Simulation summary

CuPt-ordered GaP0.5As0.5 (11-20), d_slab = 3.9 Å; PET-OMAD-S (machine-learned potential); surface energy 0.63 J/m²
CsCl-type BeNi (110), d_slab = 9.1 Å; r²SCAN+rVV10; computed band gap 0.00 eV
WVO4 [Cmmm]; PBEsol (remark: not the ground state); density of states within about 0.4 eV of the Fermi level 0.528 states/eV per atom; spin polarisation near the Fermi level 22.89 %; largest spin moment on one atom 1.038 μB
calcite calcium carbonate [R-3c, rhombohedral]; PBE; formation energy -2.39 eV per atom; vs measured: formation enthalpy = -1206.9 kJ/mol (298 K)
thortveitite-type indium germanate; PBE; volume 13.5 Å³ per atom; vs measured: volume = 12.54 Å³/atom (diffraction)
zinc telluride (ZnTe), (110)-oriented film, around 9 angstroms thick, outermost tellurium swapped out for selenium; revPBE+D3(BJ); electron affinity 3.95 eV
alpha-diplatinum silicide, Si-site Ga, 1 of 8 replaced; MACE-MPA-0 (machine-learned potential) (remark: doubtful); substitution energy 0.52 eV
ordered CdSe0.75Te0.25 [Pmm2, orthorhombic]; AM05; volume 30.1 Å³ per atom
ordered ZnSn0.5Si0.5N2 [Pc, monoclinic]; PET-OMat-S (machine-learned potential); formation energy -0.41 eV per atom
cristobalite-type boron phosphate, P-site Sn, 1 of 5 replaced; PW91; net spin moment of the cell 1 μB; largest spin moment on one atom 0.170 μB
Li2ScBiS4 (010) [C2/m, monoclinic], d_slab = 3.8 Å; SCAN; electron affinity 2.94 eV
ordered In0.625Ga0.125Al0.25P [Fmm2, orthorhombic]; revPBE+D3(BJ) (remark: doubtful: it includes the strain energy of another functional's geometry); energy of mixing from In3AlP4 and Ga3AlP4 in the I-42m structure 9.729 meV/atom
chalcopyrite copper indium sulfide (110) [I-42d, tetragonal], d_slab = 5.9 Å; PET-OMat-S (machine-learned potential); surface energy 0.40 J/m²
ordered Sc0.75Al0.25N [Pm-3m, cubic], neutral O in an interstitial position, 32-atom supercell, elemental reference states; PBEsol; formation energy 1.08 eV
InAl2N2P [P3m1, trigonal], neutral N monovacancy (next to 3 Al and 1 In), 24-atom supercell, elemental reference states; r²SCAN; formation energy 3.34 eV
ordered In0.75Ga0.25P0.5As0.5 [P3m1, trigonal], neutral As monovacancy (next to 1 Ga and 3 In), 32-atom supercell, elemental reference states; PBEsol (remark: doubtful); formation energy 2.10 eV